Computed values

With DD-RSH-CAM, we obtain for t-lanthanum orthoniobate a calculated widest band gap in the vicinity of the Fermi level of 7.114 eV and a calculated energy separation between the highest filled and lowest empty states of 7.114 eV. Experiment gives LaNbO4 (monoclinic fergusonite, C2/c) a band gap of 4.35 eV (powder, UV-vis diffuse reflectance).
With LDA, we obtain for a neutral P_As center (next to 1 Al and 3 Ga) in AlGa₂P₂As in P3m1, No. 156 (36-atom cell, from the pure elements) (remark: doubtful: it includes the strain energy of another functional's geometry) a formation enthalpy of -0.19 eV.